When HfZr₂SnS₈ in P3m1 is calculated with r²SCAN+D3(BJ), the calculated widest gap near the Fermi level is 1.222 eV and the calculated gap between filled and empty levels is 1.222 eV.

When a 2D slab of SnAu₂F₈ is calculated with DFT (PBEsol), the calculated widest gap near the Fermi level is 1.667 eV and the calculated gap between filled and empty levels is 1.667 eV.

When undoped Hf3N4 (I-43d) is measured, the band gap is 2.05 eV (soft X-ray absorption and emission spectroscopy). We ran TPSSh on substitutional Mo on the Hf site in cubic trihafnium tetranitride in I-43d (1 in 12) (remark: doubtful) and found that its calculated widest gap near the Fermi level is 0.488 eV.

When substitutional Cd on the Ga site (site 1 of 2) in Cs₃GaP₂ in P2₁/c (1 in 8) is calculated with hybrid DFT (HSE06), the calculated widest gap near the Fermi level is 1.308 eV and the calculated gap between filled and empty levels is 0.000 eV.

We ran MN15 on MgCoCrS4 in Imma and found that its calculated widest gap near the Fermi level is 3.025 eV, its calculated gap between filled and empty levels is 3.025 eV and its largest spin moment on one atom is 3.181 μB.

When a neutral S vacancy (site 3 of 7) in ZrSn₃S₇Se in Pm (36-atom cell) is calculated with RS-DDH, the calculated widest gap near the Fermi level is 1.282 eV and the calculated gap between filled and empty levels is 1.282 eV.

When a neutral Pb vacancy (site 1 of 4) in Pb₇SnS₈ in P4/mmm (32-atom cell) is calculated with DFT-LDA, the calculated widest gap near the Fermi level is 0.229 eV and the calculated gap between filled and empty levels is 0.000 eV.

We ran RS-DDH on a neutral In vacancy (4-fold site) in MgCdIn₄O₈ in C2/m (28-atom cell) (remark: doubtful) and found that its calculated widest gap near the Fermi level is 0.994 eV.

When substitutional Cl on the F site in RbBaRhF₆ in F-43m (16.7% Cl) is calculated with hybrid DFT (HSE06), the calculated widest gap near the Fermi level is 4.093 eV and the calculated gap between filled and empty levels is 4.093 eV.

Experimentally, undoped B3Si (Imma) has a band gap of 2.0 eV (diffuse reflectance). When O substituting for B (site 2 of 4) in B3Si in Imma (1 in 48) is calculated with r²SCAN+D3(BJ)-ATM, the calculated widest gap near the Fermi level is 0.790 eV and the calculated gap between filled and empty levels is 0.000 eV.

We ran hybrid DFT (HSE06) on substitutional Pb on the Al site (site 3 of 3) in aluminium tetraoxycarbide in Cmc2₁ (6.25% Pb) and found that its calculated widest gap near the Fermi level is 1.763 eV, its calculated gap between filled and empty levels is 1.557 eV, its net spin moment of the cell is 1 μB and its largest spin moment on one atom is 0.320 μB.

We ran hybrid DFT (HSE06) on a neutral Cd vacancy (site 4 of 7) in Cd₇HgS₈ in P3m1 (48-atom cell) (remark: doubtful: the moment doesn't fit the electron count, so bands are partly filled on this k-mesh) and found that its calculated widest gap near the Fermi level is 1.440 eV, its calculated gap between filled and empty levels is 0.000 eV, its net spin moment of the cell is 0.996 μB and its largest spin moment on one atom is 0.434 μB.

We ran hybrid DFT (HSE06) on delafossite copper indium oxide and found that its calculated widest gap near the Fermi level is 1.705 eV and its calculated gap between filled and empty levels is 1.705 eV.

When Ga₄Al₂PAs₅ in R3 is calculated with rVV10, the calculated widest gap near the Fermi level is 0.715 eV and the calculated gap between filled and empty levels is 0.715 eV.

We ran DD-RSH-CAM on substitutional Re on the Mn site in K₂MnCl₄Br₂ in I4/mmm (1 in 4) (remark: doubtful) and found that its calculated widest gap near the Fermi level is 1.694 eV.

When Na3Bi (P63/mmc) is measured, the band gap is 0.36 eV (film, 1 layer, 5 K, scanning tunnelling spectroscopy). When trisodium bismuthide in P-3c1 is calculated with hybrid DFT (HSE06), the calculated widest gap near the Fermi level is 0.204 eV and the calculated gap between filled and empty levels is 0.204 eV.